Simulation summary

Formula & Space group & System & measured & Method & Remark & top zone-centre optical mode [cm^-1] \\
\hline
GaSe & Pnnm & - & GaSe (P-6m2): highest zone-centre phonon 306 cm⁻¹ (Raman) & GGA-PBEsol & without LO-TO splitting & 293 \\
InBNP & R3m & P = 10 GPa & - & PET-OMAD-S (machine-learned potential) & without LO-TO splitting & 979 \\
Zn$_5$STe$_4$ & R3m & under +2.25% shear between [11$\bar{2}$0] and [0001] & - & Stillinger-Weber (force field) & without LO-TO splitting & 400 \\
nickel silicide (Ni$_3$Si) & Pm$\bar{3}$m & under +6.75% shear between [110] and [001] & - & WC & without LO-TO splitting & 362 \\